How well do first-principles methods describe (H3O)2H2P2O6 (Pccn)?

Volume: calculated: r2SCAN+rVV10 9.46 Å³/atom | measured: 10.03 Å³/atom (diffraction)